We ran DFT (PBEsol) on Hf₂ZrC₃ [Immm] and found that its volume is 12.4 Å³/atom.

We ran revPBE on CdSiO3 [Cm] (remark: doubtful: it relaxed to a cell whose proportions differ from the given one's by over 8%) and found that its volume is 12.6 Å³/atom. In experiments on CdSiO3 (P21/c), the volume is 12.62 Å³/atom (293 K, diffraction).

When θ-TaN [P-6m2] is calculated with r2SCAN+D3(BJ)-ATM+SOC, the volume is 10.7 Å³/atom. In experiments on it, the volume is 10.78 Å³/atom (diffraction).

We ran SevenNet-0 (machine-learned potential) on HfZr₂CN₂ [I4mm] and found that its volume is 12.4 Å³/atom.

We ran vdW-DF on PdNiSi2 [Pmn21] and found that its volume is 14.5 Å³/atom.

We ran revPBE+D3(BJ) on sphalerite zinc telluride and found that its volume is 27.5 Å³/atom. In the lab, it shows a volume of 28.22 Å³/atom (diffraction).

We ran PET-OMAD-S (machine-learned potential) on Zn₆SSe₅ [Cm] and found that its volume is 21.8 Å³/atom.

When quartz-type germanium oxide is calculated with SevenNet-0 (machine-learned potential), the volume is 14.3 Å³/atom. As measured, GeO2 (P3221) has a volume of 13.54 Å³/atom (298 K, diffraction).

We ran GFN1-xTB (tight binding) on Nb₂TiMoS₈ [Pm] and found that its volume is 16.7 Å³/atom.

We ran DFT (PBEsol) on wurtzite zinc(II) oxide and found that its volume is 11.8 Å³/atom. As measured, it has a volume of 11.80 Å³/atom (diffraction).

We ran DFT (PBE) on Sc2AlAs3 [Immm] and found that its volume is 20.1 Å³/atom.

When B20 RuGe [P2₁3] is calculated with SevenNet-0 (machine-learned potential), the volume is 14.7 Å³/atom.

When HgMg3S2Se2 [P1] is calculated with DFT (PBE), the volume is 25.8 Å³/atom.

When AlVRe2 [F-43m] is calculated with MS2, the volume is 14.0 Å³/atom.

We ran MEAM (force field) on MnFeNi [P3m1] and found that its volume is 11.7 Å³/atom.

We ran MACE-MPA-0 (machine-learned potential) on YTe (yttrium monotelluride) [P6₃/mmc] and found that its volume is 29.8 Å³/atom. In the lab, YTe (Fm-3m) shows a volume of 28.30 Å³/atom (diffraction).